DFT results

With HSE06 hybrid DFT, we obtain for LaYBi2 (R-3m) (+1% biaxial strain in the (10-10) plane) a density of states within about 0.2 eV of the Fermi energy of 0.097 states/eV per atom, an elastic strain energy of 2.037 meV atom⁻¹ and an avg. in-plane stress (+ = tension) of 0.946 GPa.

With AM05, we obtain for PbSiAs2 (I-42d, no. 122) a density of states within about 0.2 eV of the Fermi energy of 0.039 states/eV per atom.

Calculations on Si3C2 (Cm, no. 8) with DFT-LDA yield a density of states within about 0.2 eV of the Fermi energy of 0.147 states/eV per atom.

Calculations on LuBaTe2 (R-3m, no. 166) (in the BaLaTe2 lattice) with MS2 yield a density of states within about 0.2 eV of the Fermi energy of 0.518 states/eV per atom and a mean magnitude of the group velocity on the Fermi surface of 5.100 10⁵ m/s.

With r2SCAN+rVV10, we obtain for NbWSe4 (P2/m) a density of states within about 0.2 eV of the Fermi energy of 0.473 states/eV per atom, a GH of 29.21 GPa, an E_VRH of 71.79 GPa and a Poisson's ratio νH in the Hill approximation of 0.229.

Calculations on Hf2MoSiC4 (P3m1) (+1.5% uniaxial strain along [1-100]) with DFT (PBEsol) yield a density of states within about 0.2 eV of the Fermi energy of 0.281 states/eV per atom and a longitudinal stress in uniaxial tension (+) or compression (−) of 2.872 GPa.

Calculations on SnRhIrTi (I-4m2, no. 119) with r2SCAN meta-GGA (remark: doubtful: the average over energy may be far from the value at the Fermi level itself, and can even change the other way) yield a density of states within about 0.2 eV of the Fermi energy of 0.321 states/eV per atom and a mean magnitude of the group velocity on the Fermi surface of 2.672 10⁵ m/s.

With DFT (PBEsol), we obtain for TaNb2MoC4 (Pmmm, no. 47) a density of states within about 0.2 eV of the Fermi energy of 0.405 states/eV per atom, a GH of 207.9 GPa, an E_VRH of 516.7 GPa, a Poisson's ratio νH in the Hill approximation of 0.243, a longitudinal sound velocity vl (polycrystalline) of 7.887 km/s and an isotropic aggregate VS of 4.598 km/s.

Calculations on Mo4CuPt3 (Amm2) with r2SCAN+SOC yield a density of states within about 0.2 eV of the Fermi energy of 0.618 states/eV per atom.

Calculations on Mo2WTa2 (I4mm, no. 107) with DFT (PBEsol) yield a density of states within about 0.2 eV of the Fermi energy of 0.504 states/eV per atom, a GH of 108.9 GPa, an E_VRH of 286.9 GPa, a C11 of 453.9 GPa, a C12 of 160.5 GPa and a C13 of 170.3 GPa.

With HSE12, we obtain for CuCd4 (I4/mmm, no. 139) (in the Au4Cu lattice) a density of states within about 0.2 eV of the Fermi energy of 0.213 states/eV per atom.

Calculations on Zn2SbTe (P-6m2, no. 187) with WC yield a density of states within about 0.2 eV of the Fermi energy of 0.352 states/eV per atom.

With HSE06 hybrid DFT, we obtain for PdCaN (P42/mmc, no. 131) (in the CaNiN lattice) a density of states within about 0.2 eV of the Fermi energy of 0.234 states/eV per atom.

With LDA+SOC, we obtain for tetragonal YC2 (I4/mmm) (-2% uniaxial strain along [110]) a density of states within about 0.2 eV of the Fermi energy of 0.263 states/eV per atom and a mean magnitude of the group velocity on the Fermi surface of 9.077 10⁵ m/s.

With rMS-RPBEl, we obtain for Ir (uniaxial strain ∥ [110]: +0.8%) a density of states within about 0.2 eV of the Fermi energy of 0.875 states/eV per atom, a mean magnitude of the group velocity on the Fermi surface of 8.104 10⁵ m/s, a ħω_p (directional average) of 10.71 eV, a direction-averaged ρλ of 3.727 10⁻¹⁶ Ω m², an elastic strain energy of 1.760 meV atom⁻¹ and a longitudinal stress in uniaxial tension (+) or compression (−) of 5.027 GPa. When Ir (Fm-3m) is measured, the product of resistivity and mean free path is 3.8 10⁻¹⁶ Ω m² (film, 295 K, by Fuchs' model, Fuchs-Sondheimer fit of resistivity against thickness).

With DFT (PBEsol), we obtain for SnMgTe2 (R-3m, no. 166) a density of states within about 0.2 eV of the Fermi energy of 0.057 states/eV per atom, a GH of 24.57 GPa, an E_VRH of 62.92 GPa, a C11 of 79.14 GPa, a C12 of 28.12 GPa and a C13 of 36.36 GPa.